When Pd₃Pb₃Bi₄ in No. 71 (treated as non-magnetic) is calculated with r2SCAN+rVV10, the mass density is 11.16 g/cm^3, the cohesive energy is 3.45 eV per atom and the density of states at the Fermi level is 0.457 per eV per atom.

When the (1 0 0) surface of Y₃Zr₂Sn₂Sb in No. 63 is calculated with r²SCAN (remark: on the Y side of (100), next to Y and Zr), the CH₄ dissociation barrier starting from the gas-phase molecule at the r2SCAN level is 0.23 eV, the dissociation barrier of adsorbed CH₄ (r2SCAN) is 0.46 eV, the r2SCAN saddle-point energy for CH₄ dissociation is 0.23 eV and the adsorption energy ΔE_ads of CH₄ dissociated into neighboring fragments, calculated with r2SCAN is -0.90 eV.

We ran r²SCAN on ruthenium(IV) oxide in No. 136 and found that its incompressibility is 264 GPa. Measurements on it find a bulk modulus of 270 GPa (rutile, isothermal).

We ran r²SCAN on the (1 5 0) surface of Y₂AlN in No. 63 and found that its surface energy γ is 1.06 J m-2.

When LaAuO in No. 129 is calculated with r²SCAN, the volume per atom is 20.7 Å3/atom.

When the (010) surface of Rb2Co3Ga13 in Cmcm (no spin) is calculated with r2SCAN+rVV10, the surface energy γ is 0.36 J m-2.

When cubic perovskite CsCdF3 in Pm-3m is calculated with r2SCAN+rVV10, the modulus of rigidity is 30 GPa and the elastic modulus (E) is 78 GPa. Experimentally, CsCdF3 (Pm-3m) has a shear modulus of 28.5 GPa (single crystal).

When Ra₃SiO₅ in No. 140 is calculated with r²SCAN, the mass density is 8.01 g/cm^3, the formation energy ΔEcp relative to the most competing phases is -3 meV per atom and the cohesive energy is 5.61 eV per atom.